{"formula": "ZnTiO3", "sg": "Pna21", "case": "+1.5% (001) biaxial strain", "xc": "LDA+U", "calculated band-gap energy [eV]": 3.25, "measured": "unstrained ZnTiO3 (R-3): band gap 3.1 eV"}
{"formula": "CsCl-type CsBr", "case": "+2.4% (110) biaxial strain", "xc": "DFT (PBE)", "calculated band-gap energy [eV]": 4.12, "measured": "unstrained CsBr (Pm-3m): band gap 7.3 eV"}
{"formula": "LaNbO4", "sg": "I41/a", "xc": "HSE06@PBE", "calculated band-gap energy [eV]": 6.18, "measured": "LaNbO4 (C2/c): optical gap 4.35 eV (from a fit that allows for excitons, at an unstated temperature, by diffuse reflectance, on a powder)"}
{"formula": "GaAlN2", "sg": "P3m1", "case": "ordered, space group P3m1, 33% unlike pairs", "xc": "PET-OMAD-S+D3(BJ) (machine-learned potential)", "cell volume per atom [Å3/atom]": 10.7}
{"formula": "Fe2Co2PtNi", "sg": "P4mm", "xc": "MACE-MPA-0 (machine-learned potential)", "lowest q = 0 optical phonon frequency ν_opt (minus sign if imaginary) [cm^-1]": 98.51}
{"formula": "LiAuS2", "sg": "C2/c", "xc": "DFT (PBE)", "average nearest-neighbor distance at the 4-coordinate S site [angstrom]": 2.467}
{"formula": "PbO", "sg": "Pmn21", "case": "-1.6% (010) biaxial strain", "xc": "rev-vdW-DF2", "remark": "without LO-TO splitting", "highest Γ-point phonon frequency [cm^-1]": 408}
{"formula": "HgZnSeTe", "sg": "R3m", "xc": "Stillinger-Weber (force field)", "cell volume per atom [Å3/atom]": 28.2}
{"formula": "Hf2Zr2TiN5", "sg": "R-3m", "xc": "vdW-DF2", "cell volume per atom [Å3/atom]": 12.2}
{"formula": "CsLiO", "sg": "P63/mmc", "xc": "optB88-vdW", "cell volume per atom [Å3/atom]": 17.9}
{"formula": "ScBiAl2O6", "sg": "R3", "case": "-0.8% uniaxial strain along [0001]", "xc": "DFT (PBE)", "m_e* [m0]": 0.62}
{"formula": "Al4N3F3", "sg": "C2", "case": "+2% (001) biaxial strain", "xc": "DFT (PBE)", "remark": "doubtful", "strain energy [meV/atom]": 5.090}
{"formula": "Al5InWO12", "sg": "P1", "case": "+1% biaxial strain in the (001) plane", "xc": "PET-OMat-S (machine-learned potential)", "cell volume per atom [Å3/atom]": 10.0}
{"formula": "GeSi7", "sg": "P-43m", "case": "+2% uniaxial strain along [111]", "xc": "DFT (PBE)", "strain energy [meV/atom]": 4.265, "uniaxial tensile stress (negative in compression) [GPa]": 3.318}
{"formula": "AlGaS3", "sg": "C2/m", "xc": "DFT (PBEsol)", "remark": "doubtful", "orientationally averaged effective hole mass (harmonic average) [m0]": 0.845}
{"formula": "Sr3HfSnO7", "sg": "I4mm", "case": "+0.75% (001) biaxial strain", "xc": "DFT (PBEsol)", "m_e* [m0]": 0.44}